{"compound": "Ge5SSeTe3", "space_group": "Cm", "system": "+1% biaxial strain in the (001) plane", "method": "DFT-HSE06", "lowest optical phonon at the zone centre (negative if imaginary) [cm⁻¹]": 36.89}
{"compound": "InTe", "space_group": "Fm-3m", "system": "-3% uniaxial strain along [111]", "method": "DFT-HSE06", "lowest optical phonon at the zone centre (negative if imaginary) [cm⁻¹]": 78.79}
{"compound": "GaNi", "space_group": "Cmcm", "method": "DFT-PBEsol", "density [g/cm³]": 8.671, "mean distance to the nearest neighbour [Å]": 2.374, "lattice constant a [Å]": 2.661, "lattice constant b [Å]": 9.279, "lattice constant c [Å]": 3.985, "mean distance from the Ni site to its 11 nearest neighbours [Å]": 2.617}
{"compound": "Cu", "expt.": "volume 11.81 Å³/atom (diffraction)", "method": "DFT-PBEsol", "volume [Å³/atom]": 11}
{"compound": "AuPt4", "space_group": "C2/m", "method": "DFT-PBEsol", "energy of formation [eV/atom]": 0.0}
{"compound": "TaIrO4", "space_group": "I41md", "method": "SevenNet-l3i5 (machine-learned potential)", "shear modulus (Hill average) [GPa]": 71.69, "Young's modulus (Hill average) [GPa]": 196.2, "elastic constant C11 [GPa]": 473.5, "elastic constant C12 [GPa]": 56.11, "elastic constant C13 [GPa]": 208.5, "elastic constant C33 [GPa]": 345.5}
{"compound": "AlHfSr2O6", "space_group": "Fm-3m", "method": "MACE-MPA-0 (machine-learned potential)", "energy of formation [eV/atom]": -3.1}
{"compound": "TeO3", "space_group": "Pnna", "expt.": "TeO3 (R-3c): formation enthalpy -0.906 eV/atom", "method": "DFT-HSE06", "remark": "doubtful: it includes the strain energy of another functional's geometry", "energy of formation [eV/atom]": -0.8}
{"compound": "BeTe", "space_group": "P42/mnm", "method": "DFT-PBEsol", "volume [Å³/atom]": 23}
{"compound": "Cd3Sn2STe4", "space_group": "R3m", "method": "DFT-HSE06", "computed band gap [eV]": 0.7}
{"compound": "TlIrRuHf", "space_group": "F-43m", "method": "PET-OMAD-S (machine-learned potential)", "energy of formation [eV/atom]": -0.3}
{"compound": "PtSn2Mo2S10", "space_group": "P-3m1", "method": "DFT-HSE06", "net moment [μB/atom]": 0.0}
{"compound": "HfZrZnIn", "space_group": "I4/mmm", "system": "at 15 GPa", "method": "DFT-HSE06", "volume [Å³/atom]": 18}
{"compound": "GeSiC2", "space_group": "R3m", "method": "DFT-PBEsol", "bulk modulus [GPa]": 203}
{"compound": "CuKO2", "space_group": "Cmcm", "method": "DD-r2SCANH", "computed band gap [eV]": 4.3}
{"compound": "AlLa3S", "space_group": "Pm-3m", "method": "DFT-HSE06", "Poisson's ratio (Hill average)": 0.272, "longitudinal speed of sound in a polycrystal [km/s]": 4.486, "transverse speed of sound in a polycrystal [km/s]": 2.511, "elastic Debye temperature [K]": 260.0}